First-principles data

r2SCAN run on InTi3Se6 (R-3) finished: resistivity at 300 K (a) = 89 μΩ cm, resistivity at 300 K (c) = 940 μΩ cm
PBEsol+SOC run on dyscrasite (Ag3Sb) (Pmm2) finished: resistivity at 300 K (a) = 18 μΩ cm, resistivity at 300 K (b) = 15 μΩ cm, resistivity at 300 K (c) = 25 μΩ cm [experimental value: Ag3Sb (phase not stated): resistivity = 108 μΩ cm]
r2SCAN run on molybdenum gallium carbide Mo2Ga2C (P63/mmc) finished: resistivity at 300 K (a) = 19 μΩ cm, resistivity at 300 K (c) = 180 μΩ cm [experimental value: resistivity = 52.5 μΩ cm (polycrystal, 295 K)]
r2SCAN run on Pr3TiSb5 (P63/mcm) finished: resistivity at 300 K (a) = 100 μΩ cm, resistivity at 300 K (c) = 28 μΩ cm
PBEsol run on Pu-Bi compound PuBi (Fm-3m) finished: resistivity at 300 K (a) = 39 μΩ cm, resistivity at 300 K (c) = 230 μΩ cm
r2SCAN run on yttrium cobalt silicide YCo2Si2 (I4/mmm) finished: resistivity at 300 K (a) = 16 μΩ cm, resistivity at 300 K (c) = 7.9 μΩ cm
r2SCAN run on titanium indium nitride Ti2In2N (R-3m) finished: resistivity at 300 K (a) = 27 μΩ cm, resistivity at 300 K (c) = 86 μΩ cm
r2SCAN run on Sr-La-Ag compound SrLa2Ag3 (P4/mmm) finished: resistivity at 300 K (a) = 32 μΩ cm, resistivity at 300 K (c) = 58 μΩ cm
r2SCAN run on SrRh2Ge2 (I4/mmm) finished: resistivity at 300 K (a) = 20 μΩ cm, resistivity at 300 K (c) = 10 μΩ cm
r2SCAN run on Ba-Rh-Pd-Sn compound BaRhPdSn2 (P4/nmm) finished: resistivity at 300 K (a) = 21 μΩ cm, resistivity at 300 K (c) = 44 μΩ cm
PBEsol run on lanthanum manganese silicide LaMnSi2 (Cmcm) finished: resistivity at 300 K (a) = 240 μΩ cm, resistivity at 300 K (b) = 640 μΩ cm, resistivity at 300 K (c) = 180 μΩ cm
PBEsol run on W-Co compound WCo7 (P-6m2) finished: resistivity at 300 K (a) = 29 μΩ cm, resistivity at 300 K (c) = 23 μΩ cm
r2SCAN run on Ta-Ru compound TaRu7 (P-6m2) finished: resistivity at 300 K (a) = 28 μΩ cm, resistivity at 300 K (c) = 18 μΩ cm
r2SCAN run on zirconium zinc nitride Zr3ZnN (Cmcm) finished: resistivity at 300 K (a) = 29 μΩ cm, resistivity at 300 K (b) = 170 μΩ cm, resistivity at 300 K (c) = 81 μΩ cm
PBEsol run on GdIr2Si2 (P4/nmm) finished: resistivity at 300 K (a) = 35 μΩ cm, resistivity at 300 K (c) = 120 μΩ cm
PBEsol run on Mn2GaAl (Pmmm) finished: resistivity at 300 K (a) = 15 μΩ cm, resistivity at 300 K (b) = 16 μΩ cm, resistivity at 300 K (c) = 17 μΩ cm
PBEsol+SOC run on hafnium copper germanide HfCuGe (I4/mmm) finished: resistivity at 300 K (a) = 12 μΩ cm, resistivity at 300 K (c) = 14 μΩ cm
r2SCAN run on ruthenium oxide RuO3 (P6322) finished: resistivity at 300 K (a) = 58 μΩ cm, resistivity at 300 K (c) = 23 μΩ cm
r2SCAN run on yttrium hafnium nitride Y2HfN3 (P-3m1) finished: resistivity at 300 K (a) = 14 μΩ cm, resistivity at 300 K (c) = 18 μΩ cm
r2SCAN run on copper arsenide Cu2As (P4/nmm) finished: resistivity at 300 K (a) = 12 μΩ cm, resistivity at 300 K (c) = 17 μΩ cm
r2SCAN run on D022 TaGa3 finished: resistivity at 300 K (a) = 26 μΩ cm, resistivity at 300 K (c) = 31 μΩ cm
r2SCAN run on Sc3Ir2PdSn3 (P-62m) finished: resistivity at 300 K (a) = 94 μΩ cm, resistivity at 300 K (c) = 24 μΩ cm
r2SCAN run on erbium cadmium germanide Er2CdGe2 (P4/mbm) finished: resistivity at 300 K (a) = 41 μΩ cm, resistivity at 300 K (c) = 31 μΩ cm
r2SCAN run on C14 CaMg2 finished: resistivity at 300 K (a) = 13 μΩ cm, resistivity at 300 K (c) = 12 μΩ cm